DFT (PBEsol) predicts that V2Ta5 (space group I4/mmm) has a V/N of 16.4 Å³ per atom. DFT (PBEsol) predicts that monoclinic Mg3Zn4Te7 (space group Cm, monoclinic) has a V/N of 30.2 Å³ per atom. PET-MAD-S 1.6 (machine-learned potential) gives orthorhombic BeHgGe2P4 (space group Fmm2, orthorhombic) a V/N of 19.8 Å³ per atom. PET-MAD-S 1.6 (machine-learned potential) gives Au3Ag4Cu2Sb3 (space group P3m1) a V/N of 19.2 Å³ per atom. EAM (force field) predicts that Co4Cu3Al (space group Cm) has a V/N of 12.0 Å³ per atom. PET-OMat-S (machine-learned potential) gives orthorhombic TaMnIrNi (space group Pmmm, orthorhombic) a V/N of 13.8 Å³ per atom. PET-OMat-S (machine-learned potential) predicts that tetragonal In2B2PSb3 (space group P-4m2, tetragonal) has a V/N of 24.3 Å³ per atom. DFT (r2SCAN) gives tetragonal CeAgAuGa2 (space group P4/nmm, tetragonal) (remark: doubtful) a V/N of 20.6 Å³ per atom. DFT (PBEsol) gives spinel TiS2 a V/N of 18.5 Å³ per atom. Experimentally, TiS2 (C2/m) has a volume of 39.12 Å³/atom (diffraction). DFT (PBEsol) gives trigonal In3Al3Sb2As4 (space group P3m1, trigonal) a V/N of 27.6 Å³ per atom. DFT (r2SCAN) gives trigonal Mg2CdZnO4 (space group P3m1, trigonal) ((0001)-plane biaxial strain: +2.4%) a V/N of 13.1 Å³ per atom. PET-OMat-S+D3(BJ) (machine-learned potential) predicts that monoclinic Mg2Zn2SiGeO8 (space group Cm, monoclinic) (pressurized to 16 GPa) has a V/N of 9.9 Å³ per atom. DFT (PBEsol) predicts that Zr3P4 (space group I-43d) has a V/N of 16.9 Å³ per atom. Stillinger-Weber (force field) gives trigonal Cd3HgSSe3 (space group P3m1, trigonal) a V/N of 27.0 Å³ per atom. PET-OMAD-S+D3(BJ) (machine-learned potential) predicts that tetragonal CBr4 (space group I-42m, tetragonal) (pressurized to 1 GPa) has a V/N of 24.7 Å³ per atom. Experiment gives CBr4 (C2/c) at ambient pressure a volume of 31.88 Å³/atom (diffraction). HSEsol gives tetragonal CSn4 (space group I4_1/amd, tetragonal) a V/N of 25.7 Å³ per atom.